First-principles data

r2SCAN predicts that TaAlSi [P3112] has a V/N of 15.4 Å3/atom.
r²SCAN+rVV10 predicts that trigonal CsRbPdC2 [P3m1] has a V/N of 27.3 Å3/atom.
HSE06 gives Ba2TiO3F2 [P4/nmm] a V/N of 15.6 Å3/atom.
rVV10 gives monoclinic C10H8Br2Fe [P2_1] (pressurized to 1 GPa) a V/N of 10.7 Å3/atom. Measurements on C10H8Br2Fe (P21) at ambient pressure find a volume of 11.53 Å³/atom (100 K, diffraction).
r2SCAN predicts that Ti5C4N [Immm] (+2.25% biaxial strain in the (010) plane) has a V/N of 10.4 Å3/atom.
r2SCAN predicts that NbCu2CoAl2 [Pmma] (-1% uniaxial strain along [010]) has a V/N of 13.0 Å3/atom.
r2SCAN predicts that cubic Ba6SnO8 [Fm-3m] has a V/N of 20.9 Å3/atom.
PBEsol gives rhombohedral HfPd4Al3 [R-3m] a V/N of 15.1 Å3/atom.
PBEsol predicts that trigonal W2Si [P-31m] (under biaxial strain of +1% in the (0001) plane) has a V/N of 17.5 Å3/atom.
PET-OMat-S (machine-learned potential) gives monoclinic TaWCo3 [Cc] a V/N of 13.0 Å3/atom.
r2SCAN predicts that Y2CoPdC [P4/mmm] (+1% biaxial strain in the (001) plane) has a V/N of 17.9 Å3/atom.
PBEsol gives orthorhombic Pt2Al [Pnma] (under biaxial strain of +1.5% in the (100) plane) a V/N of 14.7 Å3/atom.